First-principles data

Compound	Symmetry	Case	Functional	Remark	Result	experiment
trigonal ordered Mg0.5Zn0.5O	P3m1	neutral V_{O} (site 6 of 6), periodic cell with 36 atoms	HSE06@PBE	-	calculated widest band gap in the vicinity of the Fermi level 2.907 eV; calculated highest occupied to lowest unoccupied eigenvalue gap 2.907 eV	Mg0.5Zn0.5O (alloy): band gap = 4.5 eV (film)
trigonal Mg3S2Se	P-3m1	As_{Se}, 1-in-4 replacement	RPBE	doubtful: the moment doesn't fit the electron count, so bands are partly filled on this k-mesh	calculated widest band gap in the vicinity of the Fermi level 1.287 eV; calculated highest occupied to lowest unoccupied eigenvalue gap 0.000 eV	-
monoclinic ScAl5N6	C2/m	-	HSEsol	-	calculated widest band gap in the vicinity of the Fermi level 3.883 eV; calculated highest occupied to lowest unoccupied eigenvalue gap 3.883 eV	-
graphite (C)	P6_3/mmc	Si_{C} (site 1 of 2), 1-in-36 replacement	rev-vdW-DF2	-	calculated widest band gap in the vicinity of the Fermi level 0.213 eV	undoped C (graphite, P63/mmc): band gap = 0.0 eV (0 K)
SiO2	Ima2	N substituting for O (site 3 of 3), 12.5% N	HSE06@PBE	-	calculated widest band gap in the vicinity of the Fermi level 3.627 eV; calculated highest occupied to lowest unoccupied eigenvalue gap 2.679 eV; cell spin magnetic moment 1 μB; highest spin moment of any atom 0.279 μB	undoped SiO2 (amorphous, fused silica): band gap = 8.9 eV
trigonal BaSb2O6	P-31m	neutral V_{O}, periodic cell with 27 atoms	PBE	-	calculated widest band gap in the vicinity of the Fermi level 1.607 eV; calculated highest occupied to lowest unoccupied eigenvalue gap 1.607 eV	-
rhombohedral B4C	-	Ga_{C} (2-fold site), 1-in-12 replacement	rev-vdW-DF2	doubtful	calculated widest band gap in the vicinity of the Fermi level 0.381 eV	undoped B4C (R-3m): band gap = 2.09 eV (boron carbide, exact stoichiometry not stated; later revised value)
trigonal MgCdSSe	P3m1	Cu_{Mg}, 1-in-9 replacement	B3LYP	-	calculated widest band gap in the vicinity of the Fermi level 1.566 eV; calculated highest occupied to lowest unoccupied eigenvalue gap 1.258 eV; cell spin magnetic moment 1 μB; highest spin moment of any atom 0.401 μB	-
GaAl3N4	P-43m	-	rSCAN	-	calculated widest band gap in the vicinity of the Fermi level 4.039 eV; calculated highest occupied to lowest unoccupied eigenvalue gap 4.039 eV	Al0.75Ga0.25N (alloy, wurtzite, P63mc): band gap = 5.25 eV (film, 300 K, deep-UV photoluminescence)
orthorhombic ordered Mg0.75Zn0.25O	Pmm2	N_{O} (site 4 of 4), 1-in-16 replacement	HSE06	-	calculated widest band gap in the vicinity of the Fermi level 3.111 eV; calculated highest occupied to lowest unoccupied eigenvalue gap 0.000 eV	-
MgSiO3	C2/m	Ga substituting for Mg, 1 in 6	LDA	-	calculated widest band gap in the vicinity of the Fermi level 2.722 eV; calculated highest occupied to lowest unoccupied eigenvalue gap 0.000 eV	undoped MgSiO3 (enstatite, Pbca): band gap = 8.8 eV (300 K, normal-incidence specular reflectance)
monoclinic Ga4Al3As7	Cm	neutral V_{Al} (site 1 of 3), periodic cell with 42 atoms	PBE	doubtful	calculated widest band gap in the vicinity of the Fermi level 0.261 eV	-
monoclinic ordered Ge1.5Si1.5N4	Pm	Bi_{Si} (site 1 of 3), 1-in-6 replacement	PBE	-	calculated widest band gap in the vicinity of the Fermi level 1.023 eV; calculated highest occupied to lowest unoccupied eigenvalue gap 0.000 eV	-
monoclinic Ge8S2Se3Te3	Pm	neutral V_{Se} (site 2 of 3), periodic cell with 32 atoms	HSE06@PBE	-	calculated widest band gap in the vicinity of the Fermi level 0.700 eV; calculated highest occupied to lowest unoccupied eigenvalue gap 0.700 eV	-
trigonal ZrSi3O8	P3	neutral V_{Si} (site 3 of 3), periodic cell with 36 atoms	PBE	-	calculated widest band gap in the vicinity of the Fermi level 3.124 eV; calculated highest occupied to lowest unoccupied eigenvalue gap 0.090 eV	-
InCu7O4	C2/m	-	r²SCAN	-	calculated widest band gap in the vicinity of the Fermi level 0.504 eV; calculated highest occupied to lowest unoccupied eigenvalue gap 0.504 eV	-
β-Si3N4	P6_3/m	C_{N} (site 2 of 2), 6.25% C-doped	HSE06@PBE	-	calculated widest band gap in the vicinity of the Fermi level 3.214 eV; calculated highest occupied to lowest unoccupied eigenvalue gap 1.895 eV; cell spin magnetic moment 1 μB; highest spin moment of any atom 0.225 μB	undoped Si3N4 (amorphous): band gap = 5.0 eV (stoichiometric)
elpasolite Rb2NaYF6	-	-	PBEsol0	-	calculated widest band gap in the vicinity of the Fermi level 9.521 eV; calculated highest occupied to lowest unoccupied eigenvalue gap 9.521 eV	-
trigonal Mg2ZnO3	P-3m1	Na_{Mg}, 1-in-8 replacement	PBE0	doubtful: a missing or small moment may come from starting with too little spin, or none	calculated widest band gap in the vicinity of the Fermi level 4.716 eV; calculated highest occupied to lowest unoccupied eigenvalue gap 0.000 eV; cell spin magnetic moment 0.000 μB; highest spin moment of any atom 0.000 μB	-
ZnIn2Te4	I-4	neutral In vacancy (site 1 of 2), 35-atom cell	r2SCAN0	doubtful: differences from other cells or methods may come from unequal k-meshes, smearings or other settings	calculated widest band gap in the vicinity of the Fermi level 1.167 eV; calculated highest occupied to lowest unoccupied eigenvalue gap 1.167 eV; cell spin magnetic moment 3 μB; highest spin moment of any atom 0.340 μB	undoped ZnIn2Te4 (I-4): band gap = 1.4 eV (indirect, photoconductivity)
monoclinic ordered AlP0.75As0.25	Cm	neutral V_{Al} (site 2 of 4), periodic cell with 32 atoms	LDA	-	calculated widest band gap in the vicinity of the Fermi level 1.287 eV; calculated highest occupied to lowest unoccupied eigenvalue gap 0.000 eV	-
triclinic ordered Ga0.6Al0.4As	P1	-	LDA	-	calculated widest band gap in the vicinity of the Fermi level 0.677 eV; calculated highest occupied to lowest unoccupied eigenvalue gap 0.677 eV	Ga0.6Al0.4As (alloy, F-43m): band gap = 1.92 eV (film, 296 K, band-edge photoluminescence peak energy, composition by AES)
trigonal ordered In0.25Al0.75N	P3m1	neutral V_{Al} (site 1 of 3), periodic cell with 32 atoms	HSE06	doubtful	calculated widest band gap in the vicinity of the Fermi level 0.817 eV; cell spin magnetic moment 2.999 μB	-
orthorhombic ScBiO2Te	Fmm2	neutral Bi_{Sc}, -2% biaxial epitaxial strain on (110) (ordered-phase indexing), 25-atom simulation cell	HSE06	-	calculated widest band gap in the vicinity of the Fermi level 1.276 eV; calculated highest occupied to lowest unoccupied eigenvalue gap 1.276 eV	-
orthorhombic GaB2N3	Imm2	S_{N} (3-fold site), 1-in-15 replacement	LDA	-	calculated widest band gap in the vicinity of the Fermi level 1.972 eV; calculated highest occupied to lowest unoccupied eigenvalue gap 0.000 eV	-
rhombohedral NaNbO3	R3c	Ta_{Nb}, 1-in-8 replacement	PBE0@PBE	-	calculated widest band gap in the vicinity of the Fermi level 5.315 eV; calculated highest occupied to lowest unoccupied eigenvalue gap 5.315 eV	undoped NaNbO3 (Pbcm): band gap = 3.48 eV
monoclinic Na3In2CoO6	C2/m	N_{O} (6-fold site), 16.7% N-doped	HSE06	doubtful	calculated widest band gap in the vicinity of the Fermi level 1.553 eV	-
Pb2ZrTiO6	Cm	neutral O vacancy (next to 2 Zr), 30-atom cell	HSE06	-	calculated widest band gap in the vicinity of the Fermi level 2.183 eV; calculated highest occupied to lowest unoccupied eigenvalue gap 1.470 eV	-
trigonal ordered Sn0.2Si0.8C	P3m1	-	r²SCAN	-	calculated widest band gap in the vicinity of the Fermi level 0.938 eV; calculated highest occupied to lowest unoccupied eigenvalue gap 0.938 eV	-
rhombohedral ordered Cs0.5K0.5Br	R-3m	neutral O_{i}, periodic cell with 28 atoms	PBE+D3	-	calculated widest band gap in the vicinity of the Fermi level 2.569 eV; calculated highest occupied to lowest unoccupied eigenvalue gap 2.569 eV	-
orthorhombic CdZnSSe	Pmm2	neutral V_{S}, +0.75% biaxial strain in the (100) plane ({100} in the parent tetragonal cell), 32-atom supercell	PBEsol	-	calculated widest band gap in the vicinity of the Fermi level 1.493 eV; calculated highest occupied to lowest unoccupied eigenvalue gap 1.493 eV	Cd0.5Zn0.5S0.5Se0.5 (wurtzite, P63mc): band gap = 2.43 eV (film, 300 K, optical transmission)
MgCdZnO3	Cm	Ag substituting for Cd (site 1 of 2), 25% Ag	mBJ	-	calculated widest band gap in the vicinity of the Fermi level 1.361 eV; calculated highest occupied to lowest unoccupied eigenvalue gap 0.594 eV	-